Ti₃AlC₂ [P6₃/mmc, #194]; B3LYP (remark: without LO-TO splitting); highest phonon wavenumber at q = 0 (without LO–TO splitting) 667 cm-1; vs measured: highest zone-centre phonon 663 cm⁻¹ (by Raman scattering)
wurtzite ZnO; MS2 (remark: without LO-TO splitting); highest phonon wavenumber at q = 0 (without LO–TO splitting) 546 cm-1; vs measured: highest zone-centre phonon 552 cm⁻¹ (the silent B1 mode, at 10 K, by inelastic neutron scattering, on a single crystal)
bismuthinite (Bi₂S₃); BEEF-vdW (remark: without LO-TO splitting); highest phonon wavenumber at q = 0 (without LO–TO splitting) 289 cm-1
xenotime ErPO₄; revPBE+D3 (remark: without LO-TO splitting); highest phonon wavenumber at q = 0 (without LO–TO splitting) 1035 cm-1; vs measured: highest zone-centre phonon 1058 cm⁻¹ (295 K, micro-Raman)